r2SCAN run on Cu2NiSc3 in P4/mmm, #123 finished: atomic volume = 16.5 A^3/atom
MN15-L run on hafnium germanate (HfGeO4) in Pmmm, #47 finished: electron effective mass = 0.31 m0
PBEsol run on BePb2Sn3Te6 in C2/m finished: atomic volume = 30.0 A^3/atom
MACE-MPA-0 (machine-learned potential) run on Ti3Zn2In in P4/mmm finished: lowest zone-center optical phonon frequency (negative if imaginary) = 83.33 cm⁻¹
r2SCAN run on BGaIn2Sb4 in Pmm2, #25 finished: average DOS within approximately ±0.2 eV of the Fermi level = 0.031 states/eV per atom
MACE-MPA-0 (machine-learned potential) run on MnSi2W5 in P-4m2, #115 finished: compression modulus = 262 GPa
PBEsol run on Mg3S2Te4Zn3 in P1, #1 (remark: doubtful) finished: mean clamped-ion dielectric constant = 6.652, long-wavelength index of refraction (isotropic average) = 2.579
PBEsol run on NiCu2Sn in P4/mmm finished: average DOS within approximately ±0.2 eV of the Fermi level = 0.436 states/eV per atom, average Fermi velocity = 7.196 10⁵ m/s, modulus of rigidity (Hill average) = 54.08 GPa, Young's modulus (Voigt–Reuss–Hill average) = 145.0 GPa, elastic stiffness constant C11 = 199.4 GPa, elastic stiffness constant C12 = 142.6 GPa
r2SCAN+rVV10 run on AgCuZn2 in Pmm2, #25 finished: atomic volume = 13.9 A^3/atom
LAK run on AgAu3Sc2 in P4mm, #99 finished: average DOS within approximately ±0.4 eV of the Fermi level = 0.330 states/eV per atom
PET-OMAD-S (machine-learned potential) run on AsRuV in F-43m, #216 finished: modulus of rigidity (Hill average) = 50.71 GPa, Young's modulus (Voigt–Reuss–Hill average) = 139.2 GPa, elastic stiffness constant C11 = 236.6 GPa, elastic stiffness constant C12 = 153.6 GPa, elastic stiffness constant C44 = 57.97 GPa, νH = 0.372
r2SCAN run on VW in Pm-3m, #221 finished: calculated energy band gap = 0.00 eV
PBEsol on HSE06 bands+SOC run on AlBP2 in P3m1, #156, under uniaxial strain of +1% in the [11-20] direction finished: 300 K electron mobility averaged over x, y and z = 844.9 cm²/(V s), electron mobility μe in the loading direction at T = 300 K = 1068 cm²/(V s), isotropically averaged hole mobility (T = 300 K) = 392.8 cm²/(V s), hole mobility along the stress direction at 300 K = 259.0 cm²/(V s), μp (⊥ stress, avg., 300 K) = 459.8 cm²/(V s)
GW (G0W0@PBE) run on half-Heusler TiPtGe in F-43m finished: calculated direct band gap = 2.208 eV
r2SCAN+D3(BJ) run on boron monoselenide (BSe) in R-3m, #166 finished: calculated direct band gap = 3.269 eV
PBEsol run on Ba3Ca in P-6m2, #187 finished: ΔHf = 0.04 eV atom⁻¹
HSE06 run on GaInN2 in P-4m2, #115, +2% biaxial strain parallel to (100) finished: calculated direct band gap = 1.117 eV; vs expt.: In0.5Ga0.5N (alloy, wurtzite, P63mc): band gap = 1.75 eV (film, 295 K, optical absorption)
LDA run on CuNa2PS4 in I-4, #82 (remark: doubtful: it relaxed to a cell whose proportions differ from the given one's by over 8%) finished: ΔHf = -0.80 eV atom⁻¹
HSE06 run on MoSi8VW2 in Pmmm, #47 finished: ΔHf = -0.44 eV atom⁻¹
PET-OMat-S+D3(BJ) (machine-learned potential) run on Cu4Li3NaS4 in C2/m, #12 (remark: doubtful: it relaxed to a cell whose proportions differ from the given one's by over 8%) finished: atomic volume = 13.9 A^3/atom
PBEsol run on lead metaniobate (PbNb2O6) in C2/m, #12 finished: electron effective mass = 0.93 m0
r2SCAN+rVV10 run on RhCu8 in I4/mmm finished: ΔHf = 0.01 eV atom⁻¹
HSE06 run on InMnGaF6 in P312, -1.5% biaxial strain in the (0001) plane (remark: doubtful: two programs disagree under PBEsol) finished: lattice parameter c = 6.071 Å, nearest-neighbor distance averaged over all atoms = 2.027 Å, shortest F–X distance (X in the first shell) = 1.901 Å, (0001) out-of-plane strain = 1.734 %
PBEsol+D3 run on bismuth oxyselenide (Bi2O2Se) in I4/mmm, #139, -1.5% biaxial strain parallel to (110) finished: strain energy = 4.620 meV atom⁻¹, average in-plane stress (tensile positive) = -2.810 GPa